Computed values

Within HSE06 hybrid DFT, cesium selenite (Cs2SeO3) in P-3m1 is found to have a volume of 25.7 Å³ per atom.

Within HSE06 hybrid DFT, Al1 Cu4 Ga5 Sc2 in Cmmm is found to have a volume of 15.6 Å³ per atom.

Ag1 Al1 Co6 Cu6 in Pm was studied in MACE-MPA-0 (machine-learned potential), where its volume equals 12.1 Å³ per atom.

Within optPBE-vdW, O1 Pb2 Sn1 Sr1 in P4/mmm is found to have a volume of 26.6 Å³ per atom.

Ag1 Mo6 in Fmmm was studied in r2SCAN+D3(BJ)-ATM, where its volume equals 15.7 Å³ per atom.

Experiment gives ZnO (P63mc) a volume of 11.90 Å³/atom (293 K, diffraction). zinc oxide (ZnO) in I4/m was studied in r2SCAN meta-GGA, where its volume equals 14.1 Å³ per atom.

Within EAM (force field), Ag3 Al2 Cu1 Ni2 in Pmm2 is found to have a volume of 15.2 Å³ per atom.

Within PET-OMat-S (machine-learned potential), Mn1 V4 W3 in P4/mmm is found to have a volume of 14.0 Å³ per atom.

Within DFT (PBEsol), YAg2Al2 in Fmmm is found to have a volume of 19.6 Å³ per atom.

In experiments on NiTiO3 (R-3), the volume is 10.08 Å³/atom (diffraction). ilmenite-type nickel titanate was studied in PET-OMat-S (machine-learned potential) (remark: not the ground state), where its volume equals 10.4 Å³ per atom.

Within r2SCAN+D3(BJ)-ATM, Ba1 F6 Mo1 in R-3m is found to have a volume of 14.8 Å³ per atom.

Ru2 V3 W1 in Cmmm was studied in r2SCAN+SOC, where its volume equals 13.7 Å³ per atom.